Simulation summary

| Formula | Symmetry | lab value | Theory | Remark | Enthalpy of formation [eV atom⁻¹] |
|---|---|---|---|---|---|
| zinc-blende GaP | F-43m | formation enthalpy = -101 kJ/mol, or -0.523 eV/atom | DFT-r2SCAN | doubtful: it includes the strain energy of another functional's geometry | -0.52 |
| Al3NiTi2 | Pmm2 | - | DFT (LDA) | doubtful: it includes the strain energy of another functional's geometry | -0.44 |
| Mo4ZrHfN6 | P312 | - | r2SCAN+SOC | doubtful: it includes the strain energy of another functional's geometry | -0.84 |
| Zn4GeSiO8 | I-4 | - | MACE-MPA-0+D3(BJ) (machine-learned potential) | - | -1.96 |
| Nb2Li2O3Se3 | R3 | - | DFT-PBEsol | - | -1.52 |
| MoZrN2 | P3m1 | - | DFT-PBEsol | - | -1.03 |
| In5P4As | Imm2 | - | DFT-PBE | - | -0.24 |
| Ge3SSeTe | P3m1 | - | SevenNet-l3i5 (machine-learned potential) | doubtful: it relaxed to a cell whose proportions differ from the given one's by over 8% | -0.16 |
| L12 Pt3Fe | - | formation enthalpy = -0.2145 eV/atom (high-temperature direct synthesis calorimetry) | DFT-r2SCAN | not the ground state; doubtful: it includes the strain energy of another functional's geometry | -0.29 |
| ZnAg6Mg | P4/mmm | - | DFT (LDA) | doubtful: it includes the strain energy of another functional's geometry | -0.09 |
| ZrNbSrBaO6 | Pmmm | - | DFT (LDA) | doubtful: it includes the strain energy of another functional's geometry | -3.41 |
| MgCdZnO3 | P3m1 | - | DFT-r2SCAN | - | -1.91 |
| PbCdO2 | P4mm | - | rSCAN | doubtful: it includes the strain energy of another functional's geometry | -1.09 |
| MoSSe | P-6m2 | - | DFT (LDA) | doubtful: it includes the strain energy of another functional's geometry | -0.90 |
| TaMn3Li2O8 | R-3m | - | PBE+U | - | -2.40 |
| Al13Mn4Ge4 | F-43m | - | DFT-PBE | - | -0.14 |